Calculated properties

1. Ca2CdSnCl8 (P4mm, No. 99): SevenNet-0+D3(BJ) (machine-learned potential) volume 26.8 Å³/atom
2. portlandite (CaH2O2): DFT-LDA volume 10.0 Å³/atom; vs measured: volume = 10.96 Å³/atom (298 K, diffraction)